Simulation summary

| Compound | Space group | Case | Theory | Remark | Atomic volume [Å³/atom] | expt. |
|---|---|---|---|---|---|---|
| ZnTaScAs | Pmmn | - | DFT (PBEsol) | - | 18.2 | - |
| SbNbO4 | Pmn21 | - | SevenNet-0+D3(BJ) (machine-learned potential) | doubtful: it relaxed to a cell whose proportions differ from the given one's by over 8% | 15.8 | SbNbO4 (Pna21): volume 13.47 Å³/atom (diffraction) |
| TaAlO4 | C2/c | - | SevenNet-0 (machine-learned potential) | - | 9.6 | TaAlO4 (C2/m): volume 11.73 Å³/atom (diffraction) |
| Co6ZrGe3Si3 | P-6m2 | - | PET-OMat-S (machine-learned potential) | - | 12.7 | - |
| Ge8SiC | Imm2 | - | GFN1-xTB (tight binding) | - | 21.6 | - |
| AuPd2 | Cmcm | under an applied pressure of 4 GPa | optB88-vdW | - | 15.9 | - |
| ordered BaZr0.5Ti0.5O3 | Fm-3m | (110)-plane biaxial strain: -0.8% | SevenNet-l3i5+D3(BJ) (machine-learned potential) | - | 13.8 | - |
| GaZn2CuS4 | I-42m | -0.75% uniaxial strain parallel to [001] | DFT-LDA | - | 18.2 | unstrained GaZn2CuS4 (I-42m): volume 19.03 Å³/atom (299 K, diffraction) |
| Bi2Pb2Te5 | P-3m1 | - | rev-vdW-DF2 | - | 35.3 | - |
| Cr3Si-type NiV3 | - | - | MACE-MPA-0 (machine-learned potential) | - | 12.6 | - |
| LaTaO4 | P-4m2 | - | DFT (PBE) | - | 12.8 | LaTaO4 (Cmc21): volume 13.72 Å³/atom (diffraction) |
| low cristobalite (SiO2) | - | - | SCAN | - | 14.4 | volume 14.35 Å³/atom (diffraction) |
| Cu3Ni | R-3m | (0001)-plane biaxial strain: +0.5% | MEAM (force field) | - | 11.6 | - |
| LaOBiS2 | P4/nmm | +0.75% uniaxial strain along [110] | PET-MAD-S 1.6+D3(BJ) (machine-learned potential) | - | 22.5 | - |
| TaInSn2O6 | P4/mmm | - | DFT (PBE) | - | 14.0 | - |
| ordered Sn0.25Si1.25Ge0.5C | Cm | (010)-plane biaxial strain: +0.75% | DFT (PBEsol) | - | 14.4 | - |
| ordered InSb0.5As0.5 | F-43m | - | PET-OMat-S (machine-learned potential) | - | 33.1 | - |
| ordered Sn0.5Si0.5O2 | Pmn21 | ordered Pm structure with 33% unlike-atom pairs | rigid-ion Morse (force field) | - | 10.1 | - |
| Zn4S3Se | P3m1 | at 4.5 GPa | DFT (PBEsol) | - | 19.0 | - |
| FeNi | P-6m2 | -1.6% uniaxial strain parallel to [1-100] | DFT (PBE) | - | 11.2 | unstrained FeNi (P4/mmm): volume 11.49 Å³/atom (diffraction) |
| Fe2CoNi | P4/mmm | +0.5% uniaxial strain along [001] | PET-OMat-S (machine-learned potential) | - | 11.5 | - |
| VTiGe2Si2 | F222 | - | PET-OMAD-S (machine-learned potential) | - | 14.0 | - |
| Na2Rb2PCl | R-3m | - | PET-OMat-S (machine-learned potential) | - | 39.6 | - |
| InAu2Sb3 | P3m1 | at 1.5 GPa | DFT (PBEsol) | - | 29.4 | - |